DFT results

When WNiRh (Amm2) (1 + 1 superlattice) is calculated with SevenNet-0 (machine-learned potential), the energy of formation is -0.19 eV/atom.
We ran HSE06+BSE on an ultrathin sheet of ZnPbSeTe and found that its binding energy of the lowest direct exciton is 0.458 eV and its energy of the lowest bright exciton is 1.500 eV.
When BeMgCdSSe2 (Pmm2) (1 + 1 superlattice) is calculated with PBEsol, the energy of formation is -0.84 eV/atom.
When ZnMgC₂N₄ (R3̄m) (superlattice period 1 + 1) is calculated with PET-OMAD-S (machine-learned potential), the shear modulus (Hill average) is 22.92 GPa, the Young's modulus (Hill average) is 64.34 GPa, the elastic constant C11 is 147.8 GPa, the elastic constant C12 is 60.78 GPa, the elastic constant C13 is 72.99 GPa and the elastic constant C33 is 378.0 GPa.
We ran HSEsol on an ultrathin sheet of ZrSeHI (two monolayers stacked with a 180° twist, selenium above iodine) and found that its calculated band gap is 0.89 eV.
We ran HSE06+D3(BJ) on rhombohedral MoS₂ and found that its volume is 16.6 Å³/atom. In the lab, MoS2 (R3m) shows a volume of 17.73 Å³/atom (diffraction).
When 1T-CrTe₂ (P3̄m1) is calculated with r²SCAN+rVV10, the net moment is 0.86 μB/atom. Measurements on CrTe2 (P-3m1) find a saturation moment per atom of 0.5667 μB.
When intermetallic Hf₂Ga (I4/mcm) is calculated with PBEsol (remark: doubtful: two programs disagree under PBEsol), the reflectance at 589 nm is 39.74 %, the extinction coefficient at 589 nm is 2.016 and the refractive index at 193 nm is 2.262.
We ran PBEsol on the sodium zinc iron fluoride Na₂ZnFeF₆ (C2/m) (superlattice period 1 + 1) and found that its volume is 11.5 Å³/atom.
When the hafnium titanium telluride HfTiTe₄ (C2/m) is calculated with OFR2, the density of states within about 0.4 eV of the Fermi level is 0.413 states/eV per atom.
When HfWSi (Pnma) is calculated with r2SCAN, the lattice constant a is 6.908 Å, the lattice constant b is 3.500 Å, the lattice constant c is 8.151 Å, the density is 13.16 g/cm³, the mean distance to the nearest neighbour is 2.579 Å and the mean distance from W to its 6 nearest neighbours is 2.624 Å.
We ran SCAN on the palladium silicide Pd₂Si (Fm3̄m) and found that its density of states within about 0.4 eV of the Fermi level is 0.468 states/eV per atom.
When 2H-GaSb is calculated with HSEsol, the calculated band gap is 0.64 eV. Measurements on GaSb (P63mc) find a band gap of 0.84 eV (nanostructure, monochromated valence EELS onset).
We ran r2SCAN on Mg2Sn2SbPAs2 (P1) (1 + 1 superlattice) and found that its calculated band gap is 0.93 eV.
We ran r2SCAN on the iron scandium aluminum nitride Fe₆ScAlN (P4mm) (superlattice period 1 + 1) and found that its density of states within about 0.4 eV of the Fermi level is 0.682 states/eV per atom, its spin polarisation near the Fermi level is -43.58 % and its largest spin moment on one atom is 2.591 μB.
When intermetallic Sr₂HgSn (P4/mmm) is calculated with AM05 (remark: doubtful: it includes the strain energy of another functional's geometry), the energy of formation is -0.61 eV/atom.
When the cadmium mercury selenide CdHgSe₂ (P4/mmm) (superlattice period 1 + 1) is calculated with r2SCAN, the density is 8.354 g/cm³, the mean distance to the nearest neighbour is 2.858 Å, the lattice constant a is 4.042 Å, the lattice constant c is 5.729 Å, the mean distance from Cd to its 6 nearest neighbours is 2.860 Å and the mean distance from Hg to its 6 nearest neighbours is 2.860 Å.
We ran revM06 on CaBi2O4 (C2/m) and found that its onset of strong absorption (10 per μm) is 5.492 eV, its reflectance at 589 nm is 12.96 %, its refractive index at 589 nm is 2.125, its extinction coefficient at 589 nm is 0.000, its refractive index at 193 nm is 3.091 and its extinction coefficient at 193 nm is 0.674.
We ran HSE03 on an ultrathin sheet of NbS₂H (bilayer, parallel stacking, S over S) and found that its electron affinity is 4.12 eV.
We ran HSE06 on the niobium vanadium carbide NbVC₂ (P4/mmm) (superlattice period 1 + 1) and found that its density of states within about 0.4 eV of the Fermi level is 0.386 states/eV per atom.
When intermetallic Ta₃W₃Au₂ (R32) (superlattice period 1 + 1) is calculated with r2SCAN, the energy of formation is 0.15 eV/atom.
We ran r2SCAN on Ga₄In₂AuCuLa₂ (Pmm2) (superlattice period 1 + 1) and found that its mean distance from Au to its 5 nearest neighbours is 2.636 Å.
When the scandium aluminum gallium nitride Sc₂AlGaN₄ (Pm) (superlattice period 3 + 3) is calculated with TASK, the mean electron mass is 0.39 m_e.
When Zr2CdC (Cmcm) is calculated with SOGGA, the density of states within about 0.4 eV of the Fermi level is 0.461 states/eV per atom.
We ran PBEsol on intermetallic PbZr₃ (I4/mmm) and found that its density of states within about 0.4 eV of the Fermi level is 1.136 states/eV per atom.
When an ultrathin sheet of SnAsSe₃ (bilayer, parallel stacking, Se over Se) is calculated with r2SCAN, the work function is 5.16 eV.
We ran PET-OMat-S (machine-learned potential) on intermetallic MoWFe₆ (Amm2) (superlattice period 1 + 1) and found that its energy of formation is 0.06 eV/atom.
We ran PET-OMAD-S (machine-learned potential) on Ru₂ZrSiGe (Pmmn) (superlattice period 2 + 2) and found that its energy of formation is -0.65 eV/atom.
When GaInCdZnAg₂ (Pm) (superlattice period 1 + 1) is calculated with HSEsol, the density of states within about 0.4 eV of the Fermi level is 0.233 states/eV per atom.
When BaCaAu6Ga2 (P4mm) (2 + 2 superlattice) is calculated with AM05, the density of states within about 0.4 eV of the Fermi level is 0.411 states/eV per atom.
When intermetallic Fe₃Pd₄Ni (I4/mmm) is calculated with HSE12 (remark: doubtful: the cells may be in different spin or electronic states, so their differences needn't come from the stated change), the density of states within about 0.4 eV of the Fermi level is 0.311 states/eV per atom, the spin polarisation near the Fermi level is -39.92 % and the largest spin moment on one atom is 3.642 μB.
When intermetallic NiAu₂Zn (P4/mmm) is calculated with rSCAN, the density of states within about 0.4 eV of the Fermi level is 0.375 states/eV per atom.